Q: What does SevenNet-l3i5 (machine-learned potential) give for tetragonal CeNbO4?
A: The mean atomic volume is 14.0 Å^3/atom.
In experiments on CeNbO4 (C2/c), the volume is 13.52 Å³/atom (diffraction).